Compound; Symmetry; System; experiment; Method; Theoretical energy gap [eV]
InGaO3; R-3; +1% biaxial strain in the (0001) plane; unstrained InGaO3 (β-Ga2O3 type, C2/m): band gap 3.3 eV (approximate); HSE06@PBE; 2.84
SnHfO4 (tin hafnium oxide); No. 109; -; -; HSE06@PBE; 3.76
Ag2S; Cmcm; -2.4% biaxial strain in the (001) plane; unstrained Ag2S (α, monoclinic): band gap 1.0 eV (298 K, approximate); HSE06@PBE; 2.20
HfSnS3O; No. 8; +3.6% strain along [010], no Poisson relaxation; -; GGA-PBE; 0.40
SrNb2C2; P2/m; +2% biaxial strain in the (010) plane; -; TPSS; 0.00
Pb2SeTe; No. 26; under biaxial strain of +3% in the (100) plane, other dimensions fixed; unstrained PbSe0.5Te0.5 (alloy, Fm-3m): band gap 0.3 eV (300 K, optical gap); GGA-PBEsol; 0.51
Ge2ZrSnO6; No. 160; under biaxial strain of +2% in the (10-10) plane, other dimensions fixed; -; B3LYP; 3.77
SrCaGaTaO6; I-4; +2.4% biaxial strain in the (001) plane; -; PBE0@PBE; 6.76
ZnSnN2 (zinc tin nitride); No. 166; at the lattice parameters of ZnGeN2; -; GGA-PBEsol; 1.29
YCl3; -; sheet; -; HSEsol; 6.53
2H-AlP; -; under biaxial strain of -3.6% in the (11-20) plane, other dimensions fixed; unstrained AlP (zincblende, F-43m): band gap 2.43 eV (300 K, indirect); r²SCAN; 1.80
AlB3N3P; No. 25; pressure: 1.5 GPa; -; GW (G0W0 from PBEsol); 2.16